formula	space group	system	functional	remark	result	lab value
La-Rh-Ag-In compound La3RhAg2In3	P-62m	(10-10)-oriented surface, 6.5 Å thick	PBEsol	-	surface energy 1.0 J/m2	-
Hf-Ni-Au compound Hf2Ni2Au	P4/mbm	-	HSE06	doubtful: it includes the strain energy of another functional's geometry	formation energy -0.6 eV/atom	-
YBO2Se (100) surface	Cmc21	11.2 Å thick	vdW-DF	doubtful: it includes the strain energy of another functional's geometry	surface energy 0.5 J/m2	-
Rb2VF2Br4	I4/mmm	-	HSE06	-	lattice constant a 7.658 Å; lattice constant c 9.524 Å; density 3.446 g/cm³; mean distance to the nearest neighbour 2.510 Å; mean distance from Rb to its 12 nearest neighbours 3.700 Å	-
Ti3Mo2Si3C8	P3m1	Ga_Si defect (site 1 of 3), doped with 16.7% gallium	r2SCAN	-	density of states within about 0.4 eV of the Fermi level 0.322 states/eV per atom	-
Zr3TiO8 (zirconium titanium oxide)	Pm	-	r2SCAN	-	mean distance from Ti to its 6 nearest neighbours 2.002 Å; mean distance from Zr to its 6 nearest neighbours 2.100 Å	-
Hf4ZrTiN6 (hafnium zirconium titanium nitride)	P3	-	PBEsol	-	density of states within about 0.4 eV of the Fermi level 0.272 states/eV per atom	-
Fe-Pt-Pd compound Fe2Pt2Pd5	C2/m	(100)-oriented surface, 8.2 Å thick	PBEsol	-	mean distance to the nearest neighbour 2.625 Å; distance between the film's outermost nuclei 6.826 Å; shortest distance between two atoms 2.595 Å	-
tricopper silicide	Pmmn	Ni_Cu defect (site 1 of 2), sublattice concentration 1/24	PBEsol	-	substitution energy -0.6 eV	-
IrNi3Se8 (iridium nickel selenide)	P-3m1	nanosheet, 1 layer thick	r2SCAN+rVV10	-	work function 5.5 eV	-
Pt3Ag	I4/mmm	Zn substituting for Ag, 1 in 8	r2SCAN+SOC	doubtful: it includes the strain energy of another functional's geometry	substitution energy -1.4 eV	-
InGaP2 (indium gallium phosphide)	P-4m2	Al_Ga defect (site 3 of 3), sublattice concentration 1/8	HSEsol	-	calculated widest gap near the Fermi level 1.857 eV; calculated gap between filled and empty levels 1.857 eV	undoped InGaP2 (alloy, F-43m): band gap = 1.9 eV (295 K)
La-Ir compound La5Ir2	C2/c	(001)-oriented surface, 7.3 Å thick	r2SCAN	-	surface energy 0.9 J/m2	-
orthorhombic copper germanium selenide	Imm2	Sn_Se defect (next to 2 Cu and 2 Ge), sublattice concentration 1/15	r2SCAN	-	density of states within about 0.4 eV of the Fermi level 0.219 states/eV per atom	-
MgPb3Se2Te2	R3m	neutral Pb_Te defect (next to 6 Pb), 32-atom supercell, referenced to the pure elements	r2SCAN+rVV10	-	formation energy 2.5 eV	-
CoPtGe4 (cobalt platinum germanide)	R-3m	Ga_Pt defect, sublattice concentration 1/4	r2SCAN	-	substitution energy 1.9 eV	-
LaPTe	Pnma	(010) surface, 4.0 Å film	HSEsol	doubtful: it includes the strain energy of another functional's geometry	surface energy 0.7 J/m2	-
calcium nitride chloride	P63/mmc	neutral Va_N defect, 32-atom supercell, referenced to the pure elements	r2SCAN+D4	-	formation energy 4.6 eV	-
Ca9In3N2 (calcium indium nitride)	P-3m1	neutral Va_In defect (site 2 of 2), 28-atom simulation cell	HSE06	doubtful: the average over energy may be far from the value at the Fermi level itself, and can even change the other way	density of states within about 0.4 eV of the Fermi level 0.557 states/eV per atom	-
Mg2CdZnO4	Pm	Ag substituting for Cd (site 1 of 2), 1 in 4	PBEsol	-	net spin moment of the cell 1 μB; largest spin moment on one atom 0.314 μB	-
Sc3ZnO (scandium zinc oxide)	P63/m	F_O defect, sublattice concentration 1/6	HSE06	doubtful	substitution energy 1.7 eV	-
Mg3HgTeSe3	R3m	-	MS2	doubtful: it includes the strain energy of another functional's geometry	formation energy -1.0 eV/atom	-
AlInSe2 (aluminum indium selenide)	Cm	-	MACE-MPA-0+D3(BJ) (machine-learned potential)	-	shear modulus (Hill average) 15.45 GPa; Young's modulus (Hill average) 38.30 GPa; energy of mixing from InSe and AlSe in the R3m structure 1.963 meV/atom; Poisson's ratio (Hill average) 0.240	-
Sr3Nb2O8	R-3m	-	HSE06	-	onset of strong absorption (10 per μm) 6.827 eV; reflectance at 589 nm 9.060 %; refractive index at 589 nm 1.861; extinction coefficient at 589 nm 0.000; refractive index at 193 nm 2.412; extinction coefficient at 193 nm 0.033	-